| Formula | Symmetry | System | Method | Remark | Result | experiment |
|---|---|---|---|---|---|---|
| N2NbY | P6_3/mmc, No. 194 | +1.5% (0001) biaxial strain | PBEsol+DMFT | - | largest lasting magnetic moment of any d shell in the paramagnetic regime 0.000 Bohr magnetons; largest instantaneous d-shell moment m_inst 1.583 Bohr magnetons | - |
| CdFr2H4 | I4/mmm, No. 139 | sheared by +1.8% between the [001] and [110] axes | r²SCAN+D3(BJ) | - | elastic strain energy 0.139 meV per atom; shear stress 0.120 GPa | - |
| AuLiO2 | C2/m, No. 12 | - | PBEsol+D3(BJ) | - | formation energy per atom -0.9 eV/atom | - |
| AgBr2Rb | R-3m, No. 166 | using the RbKBr2 cell parameters | LDA | - | calculated minimum direct band gap 1.771 eV | - |
| AgCuGaIr | F-43m, No. 216 | - | r²SCAN | - | formation energy per atom -0.1 eV/atom | - |
| ordered ReS1.5Te0.5 | Pm, No. 6 | - | optPBE-vdW | - | volume 21 A^3/atom | - |
| PCl3 | P63 | - | HSE06+BSE | - | binding energy of the lowest zero-momentum exciton 2.302 eV; E_opt (first bright exciton) 3.177 eV; n(589 nm) with excitonic effects 1.825 | - |
| magnesium oxide | P3m1, No. 156 | sheared by +3.6% between the [1-100] and [11-20] axes | r²SCAN | without LO-TO splitting | highest optical phonon frequency at Γ 684 cm^-1 | unstrained MgO (rocksalt, Fm-3m): highest zone-centre phonon 396.5 cm⁻¹ (single crystal, 295 K, infrared reflectance) |